DFT results

compound & space group & functional & volume per atom [Å³/atom] & measured \\
\hline
MnFeCo2 & P4/mmm & DFT-r2SCAN & 11.5 & - \\
Eu$_{3}$AuO$_{6}$ & P$\bar{1}$ & DFT-r2SCAN & 14.3 & volume = 14.30 Å³/atom (diffraction) \\
Rb3ScU2S6 & C2/m & r2SCAN+rVV10 & 27.0 & - \\
LiCaAcSe3 & P21/m & r2SCAN+rVV10 & 26.7 & - \\
CsNaNiH$_{6}$ & P312 & DFT-r2SCAN & 15.6 & - \\
NaMn$_{2}$GaSe$_{4}$ & Pmn2$_{1}$ & r2SCAN+rVV10 & 25.6 & - \\
La$_{5}$AuGa$_{2}$ & I4/mcm & DFT-r2SCAN & 29.9 & - \\
CsNaPtH$_{6}$ & P312 & DFT-r2SCAN & 17.0 & - \\